DFT results

- Y2LaN3 in P-3m1, no. 164, S-on-N substitution (S_N) (next to 3 La and 3 Y), 1 in 12: PBEsol lattice constant a 3.547 Å, c lattice constant 8.797 Å, avg. dopant–NN distance (6 neighbors) 2.677 Å, volume change per atom 2.945 %
- GaInPAs in P3m1, no. 156: PBE lattice constant a 4.125 Å, c lattice constant 13.65 Å
- Ga5As3Sb2 in Cm, no. 8: PBEsol lattice constant a 7.184 Å, unit cell dimension b 4.153 Å, c lattice constant 17.11 Å
- Mo2W2S3Se5 in P3m1, no. 156, Sc-on-W substitution (Sc_W) (next to 6 Se), 1 in 6: PBE+D3(BJ) lattice constant a 3.258 Å, c lattice constant 24.86 Å, avg. dopant–NN distance (6 neighbors) 2.596 Å, volume change per atom 1.327 %
- LaPO4 in I4_1/amd, no. 141: PBE lattice constant a 7.305 Å, c lattice constant 6.339 Å
- TaRuBa2O6 in P4/mmm, no. 123: PBEsol lattice constant a 4.043 Å, c lattice constant 8.027 Å, density ρ 8.260 g/cm^3, mean nearest-neighbor separation 2.145 Å, average distance from Ta to its 6 nearest neighbors 2.001 Å
- Mo4S3Se2Te3 in Cm, no. 8: PBE+D3(BJ) lattice constant a 26.51 Å, unit cell dimension b 3.308 Å, c lattice constant 5.680 Å, lattice parameter β (conventional cell) 98.77 deg
- NiCr3Sb4 in P-3m1, no. 164, As-on-Sb substitution (As_Sb) (next to 6 Cr), 25% As: PBEsol lattice constant a 3.831 Å, c lattice constant 11.16 Å, avg. dopant–NN distance (6 neighbors) 2.571 Å, volume change per atom -5.245 %
- Ga2B4GeP5 in P3m1, no. 156, far pair: PBEsol lattice constant a 6.730 Å, c lattice constant 8.710 Å, shortest Ge···Ge pair distance d_min 4.604 Å
- Ba4Ta2O9 in P63/m: PBEsol lattice constant a 6.063 Å, c lattice constant 16.50 Å [measured: a = 6.189, c = 16.128 Å (diffraction)]
- WMoS2Se2 in P3m1, Bi substituting for Se (site 1 of 4), 1 in 12: PBE+D3(BJ) lattice constant a 3.209 Å, c lattice constant 25.28 Å, avg. dopant–NN distance (3 neighbors) 2.886 Å, volume change per atom 1.313 %
- Bi3SbSeTe5 in P1, Sn substituting for Bi (next to 1 Se and 5 Te), 1 in 9: PBE+D3(BJ) lattice constant a 4.311 Å, unit cell dimension b 7.437 Å, c lattice constant 10.32 Å, avg. dopant–NN distance (6 neighbors) 3.062 Å, volume change per atom -1.188 %
- PtTe in R-3m, no. 166, under +1% of biaxial strain in the (0001) plane: PBEsol lattice constant a 4.002 Å, c lattice constant 19.62 Å [measured: unstrained PtTe (ZrCl-type rhombohedral, R-3m): a = 3.961, c = 19.815 Å (200 K, hexagonal setting, single crystal x-ray diffraction)]
- Ga3InSe2S2 in P3m1, no. 156, Sb-on-Se substitution (Sb_Se) (site 1 of 2), 1 in 8: PBE+D3(BJ) lattice constant a 3.773 Å, c lattice constant 15.71 Å, avg. dopant–NN distance (3 neighbors) 2.619 Å, volume change per atom 0.607 %
- Al2B3N5 in C2, no. 5: PBEsol lattice constant a 8.589 Å, unit cell dimension b 3.963 Å, c lattice constant 6.076 Å
- LaSb2FeO6 in R3, no. 146, Sn-on-Sb substitution (Sn_Sb) (site 1 of 2), 1 in 6: PBEsol lattice constant a 5.824 Å, avg. dopant–NN distance (3 neighbors) 2.431 Å, volume change per atom -3.199 %
- TiZrO4 in I-4m2, no. 119, Pd-on-Ti substitution (Pd_Ti), 20% Pd: PBE lattice constant a 3.940 Å, c lattice constant 10.23 Å, avg. dopant–NN distance (6 neighbors) 2.037 Å, volume change per atom 0.694 %
- MgAl2O4 in Imma: PBE lattice constant a 5.709 Å, unit cell dimension b 5.777 Å, c lattice constant 8.121 Å
- La2CuO4 in Cmce: PBE lattice constant a 5.336 Å, unit cell dimension b 13.18 Å, c lattice constant 5.577 Å [measured: a = 3.8 Å (on the paper's own axes)]
- antifluorite Rh2As, Sn-on-As substitution (Sn_As), 1 in 8: r2SCAN lattice constant a 5.739 Å, avg. dopant–NN distance (8 neighbors) 2.592 Å, volume change per atom 2.284 %
- InTi2N3 in P-3m1, no. 164: PBEsol lattice constant a 3.067 Å, c lattice constant 7.667 Å
- TiZrSi2 in Pmn2_1, no. 31: PBEsol lattice constant a 3.702 Å, unit cell dimension b 6.697 Å, c lattice constant 5.139 Å
- SnHfGe2 in R3m, As substituting for Ge (next to 3 Hf and 1 Sn), 25% As: PBE lattice constant a 4.327 Å, c lattice constant 21.74 Å, avg. dopant–NN distance (4 neighbors) 2.686 Å, volume change per atom -0.408 %
- CrBO3 in R-3c, no. 167: r2SCAN lattice constant a 4.587 Å, c lattice constant 14.28 Å [measured: a = 4.573, c = 14.23 Å (diffraction)]